Calculations on B2 CaCd in Pm$\bar{3}$m, No. 221 with RPBE yield a lattice constant a of 3.920 angstrom. Experimentally, it has a = 3.83 Å (bcc).
Calculations on γ-TiCu with RPBE yield a lattice constant a of 3.154 angstrom and a unit-cell parameter c of 5.984 angstrom. In the lab, TiCu (P4/nmm) shows a = 3.11, c = 5.89 Å (γ, B11).
With LDA, we obtain for rutile TiO$_2$ with 2 Al_Ti and 1 V_O per 12-f.u. cell (one special quasirandom structure, relaxed to zero stress, P1, a ≤ b in the ideal rutile setting) (remark: not checked against measurements) a lattice constant a of 4.523 angstrom, a b of 4.524 angstrom, a unit cell parameter c of 2.921 angstrom, a formula-unit volume of 29.87 Å^3 and a maximum deviation from 90° of the angles between lattice vectors of 1.2 degrees.
Calculations on Au3 K2 in Immm, No. 71 (lattice parameters a < b < c) with r²SCAN yield a lattice constant a of 4.912 angstrom, a b of 5.493 angstrom and a unit-cell parameter c of 10.004 angstrom. Experimentally, it has a = 4.875, b = 5.545, c = 10.004 Å (diffraction, on the paper's own axes).
Calculations on cation-codoped polar orthorhombic ZrO$_2$ containing Sc (12.5% of cation sites) and Ta (12.5% of cation sites) (fully relaxed Zr$_{24}$Sc$_4$Ta$_4$O$_{64}$ supercell, one special quasi-random structure) with r2SCAN+rVV10 (remark: not checked against measurements) yield an a of 5.245 angstrom, a lattice parameter b of 5.027 angstrom and a c lattice parameter of 5.056 angstrom.
Calculations on In-doped polar orthorhombic Hf$_{0.5}$Zr$_{0.5}$O$_2$ (Pca2₁) with In on 12.5% of cation sites and charge-compensating vacancies on 3.12% of O sites (fully relaxed Hf$_{14}$Zr$_{14}$In$_4$O$_{62}$ supercell, one special quasi-random structure) with r2SCAN+rVV10 (remark: not checked against measurements) yield an a of 5.239 angstrom, a lattice parameter b of 5.057 angstrom and a c lattice parameter of 5.101 angstrom.
With r2SCAN+rVV10, we obtain for Ti-doped polar orthorhombic HfO$_2$ (Pca2₁) with Ti on 6.25% of cation sites ((111) film, +3% biaxial strain, one Hf$_{30}$Ti$_2$O$_{64}$ SQS) (remark: not checked against measurements) an a of 5.317 angstrom, a lattice parameter b of 5.060 angstrom and a c lattice parameter of 5.072 angstrom.
With r²SCAN, we obtain for As7 Lu2 Ni12 in P$\bar{6}$, No. 174 a lattice constant a of 9.275 angstrom and a unit-cell parameter c of 3.761 angstrom.
With LDA, we obtain for Ruddlesden-Popper Ba2TiO4 ((001) film at 0% biaxial strain, space group I4/mmm, the ideal Ruddlesden-Popper cell's axes a ≤ b) (remark: not checked against measurements) a lattice constant a of 3.944 angstrom, a b of 3.944 angstrom, a unit cell parameter c of 13.094 angstrom, a formula-unit volume of 101.82 Å^3 and an average M–X–M angle between connected octahedra of 180.0 degrees.
Calculations on AlB2-type TaB2 in P6/mmm with RPBE yield a lattice constant a of 3.1151 angstrom and a unit-cell parameter c of 3.339 angstrom. In experiments on TaB2 (P6/mmm), a = 3.098, c = 3.227 Å.
With GGA-PBEsol, we obtain for rutile TiO$_2$ with 2 Y_Ti and 1 V_O per 8-f.u. cell (+2% biaxially strained (110) film, most stable arrangement identified, orthorhombic Imm2, axes as in ideal rutile, taking a ≤ b) (remark: not checked against measurements; for one orientation of the dopants) a lattice constant a of 4.758 angstrom, a b of 4.758 angstrom, a unit cell parameter c of 3.189 angstrom, a formula-unit volume of 36.00 Å^3 and a maximum deviation from 90° of the angles between lattice vectors of 4.3 degrees.
Calculations on Ge1 Ir1 Lu1 in Pnma, No. 62 (lattice parameters b < a < c) with r²SCAN yield a lattice constant a of 6.696 angstrom, a b of 4.216 angstrom and a unit-cell parameter c of 7.554 angstrom. As measured, it has a = 6.681, b = 4.202, c = 7.544 Å (diffraction, on the paper's own axes).
With GGA-PBEsol, we obtain for aluminum- and antimony-doped TiO$_2$ anatase (2 Al and 2 Sb in place of titanium in 8 formula units) (lowest-energy arrangement identified, zero stress, space group C2/m, ideal anatase cell setting with a ≤ b) (remark: not checked against measurements) a lattice constant a of 3.751 angstrom, a b of 3.798 angstrom, a unit cell parameter c of 9.655 angstrom, a formula-unit volume of 34.38 Å^3 and a maximum deviation from 90° of the angles between lattice vectors of 0.1 degrees.
With r2SCAN+rVV10, we obtain for Er-doped wurtzite GaN with Er on 50% of cation sites (fully relaxed Ga$_{24}$Er$_{24}$N$_{48}$ supercell, one special quasi-random structure) (remark: not checked against measurements) an a of 3.523 angstrom and a c lattice parameter of 5.228 angstrom.
Calculations on polar orthorhombic (space group No. 29) Hf$_{0.5}$Zr$_{0.5}$O$_2$ co-substituted with La (6.25% of cation sites) and Ce (3.12% of cation sites) plus compensating O-site vacancies (1.56% of O sites) (fully relaxed Zr$_{15}$Hf$_{14}$La$_2$CeO$_{63}$ supercell, one special quasi-random structure) with LDA (remark: not checked against measurements) yield an a of 5.226 angstrom, a lattice parameter b of 5.036 angstrom and a c lattice parameter of 5.083 angstrom.
With r²SCAN, we obtain for C1 Hf1 in Fm$\bar{3}$m, No. 225 a lattice constant a of 4.639 angstrom. When it is measured, a = 4.619 Å (NaCl type, 293 K).
Calculations on wurtzite Al$_{0.75}$Sc$_{0.25}$N with Ca on 2.08% of the cation sites and O on 2.08% of the anion sites (fully relaxed Al$_{35}$Sc$_{12}$CaN$_{47}$O supercell, one special quasi-random structure) with HSE (remark: not checked against measurements) yield an a of 3.232 angstrom and a c lattice parameter of 5.011 angstrom.
With LDA, we obtain for Pca2₁ Hf$_{0.5}$Zr$_{0.5}$O$_2$ ((001) film, +1% biaxial strain, one Hf$_{16}$Zr$_{16}$O$_{64}$ SQS) (remark: not checked against measurements) an a of 5.250 angstrom, a lattice parameter b of 5.047 angstrom and a c lattice parameter of 4.980 angstrom.
Calculations on YCoGe2 in Cmcm (axes c < a < b) with r²SCAN yield a lattice constant a of 4.134 angstrom, a b of 16.433 angstrom and a unit-cell parameter c of 4.124 angstrom.
Calculations on Zn-doped wurtzite GaN with 18.8% cation substitution and compensating N vacancies on 6.25% of N sites (fully relaxed Ga$_{39}$Zn$_9$N$_{45}$ supercell, one special quasi-random structure) with LDA (remark: not checked against measurements) yield an a of 3.183 angstrom and a c lattice parameter of 5.180 angstrom.
Calculations on polar orthorhombic (Pca21) HfO2 with Al on 3.12% of the cation sites and V on 3.12% of the cation sites (stress-free, one quasi-random Hf30AlVO64 cell) with r2SCAN+rVV10 (remark: not checked against measurements) yield an a of 5.246 angstrom, a lattice parameter b of 4.997 angstrom and a c lattice parameter of 5.032 angstrom.
With HSE, we obtain for Li and Ga co-doped wurtzite ZnO (8.33% and 8.33% of cation sites, respectively) (fully relaxed Zn$_{40}$Li$_4$Ga$_4$O$_{48}$ supercell, one special quasi-random structure) (remark: not checked against measurements) an a of 3.240 angstrom and a c lattice parameter of 5.190 angstrom.
Calculations on the 4-formula-unit SrTiO$_3$ perovskite supercell with 1 Zr substituted for Ti (film orientation: (001), biaxial strain: +2%, SG: P1, axes: pseudocubic, a ≤ b) with LDA (remark: not checked against measurements; for one orientation of the dopants) yield a lattice constant a of 3.986 angstrom, a b of 3.986 angstrom, a unit cell parameter c of 3.856 angstrom, a formula-unit volume of 61.27 Å^3, an average M–X–M angle between connected octahedra of 163.6 degrees and a maximum deviation from 90° of the angles between lattice vectors of 0.1 degrees.
With r2SCAN+rVV10, we obtain for bulk cubic perovskite SrRuO3 (at zero stress) (remark: not checked against measurements) a lattice constant a of 3.919 Å.
Calculations on Si-doped polar orthorhombic HfO$_2$ (Pca2₁) with Si on 3.12% of cation sites (fully relaxed Hf$_{31}$SiO$_{64}$ supercell, one special quasi-random structure) with LDA (remark: not checked against measurements) yield an a of 5.190 angstrom, a lattice parameter b of 4.962 angstrom and a c lattice parameter of 4.985 angstrom.
Calculations on AuCd-type MoIr with r²SCAN yield a lattice constant a of 4.4313 angstrom, a b of 2.7594 angstrom and a unit-cell parameter c of 4.8199 angstrom. Experiment gives it a = 4.429, b = 2.752, c = 4.804 Å (polycrystal, X-ray powder diffraction, on the paper's own axes).
Calculations on AlN:Zn,V (33.3 and 16.7 cat%, respectively), layered hexagonal structure with the layers fixed flat (fully relaxed Al$_{24}$Zn$_{16}$V$_8$N$_{48}$ supercell, one special quasi-random structure) with r²SCAN (remark: not checked against measurements) yield an a of 3.324 angstrom and a c lattice parameter of 4.368 angstrom.
Calculations on La-doped wurtzite Al$_{0.75}$Sc$_{0.25}$N with La on 8.33% of cation sites (fully relaxed Al$_{32}$Sc$_{12}$La$_4$N$_{48}$ supercell, one special quasi-random structure) with r²SCAN (remark: not checked against measurements) yield an a of 3.296 angstrom and a c lattice parameter of 5.106 angstrom.
With r2SCAN+rVV10, we obtain for anatase TiO2 with 1 Dy for Ti and 1 F for O in 8 formula units (lowest arrangement found, stress-free, space group Cm, the ideal anatase cell's axes a ≤ b) (remark: not checked against measurements; the anatase cell is probably only metastable) a lattice constant a of 3.775 angstrom, a b of 3.817 angstrom, a unit cell parameter c of 10.036 angstrom, a formula-unit volume of 36.14 Å^3 and a maximum deviation from 90° of the angles between lattice vectors of 0.6 degrees.
Calculations on Ca-doped polar orthorhombic Hf$_{0.5}$Zr$_{0.5}$O$_2$ (Pca2₁) with Ca on 9.38% of cation sites and charge-compensating vacancies on 4.69% of O sites (fully relaxed Zr$_{15}$Hf$_{14}$Ca$_3$O$_{61}$ supercell, one special quasi-random structure) with GGA-PBEsol (remark: not checked against measurements; a more distorted form of the stress-free polar phase is lower) yield an a of 5.237 angstrom, a lattice parameter b of 5.059 angstrom and a c lattice parameter of 5.127 angstrom.
With r²SCAN, we obtain for rock salt AlN with Sc on 50% of the cation sites (stress-free, one quasi-random Al24Sc24N48 cell) an a of 4.297 angstrom.
Calculations on Al-doped polar orthorhombic Hf$_{0.5}$Zr$_{0.5}$O$_2$ (Pca2₁) with Al on 6.25% of cation sites and charge-compensating vacancies on 1.56% of O sites ((001) film, +2% biaxial strain, one Hf$_{15}$Zr$_{15}$Al$_2$O$_{63}$ SQS) with r2SCAN+rVV10 (remark: not checked against measurements) yield an a of 5.345 angstrom, a lattice parameter b of 5.119 angstrom and a c lattice parameter of 4.996 angstrom.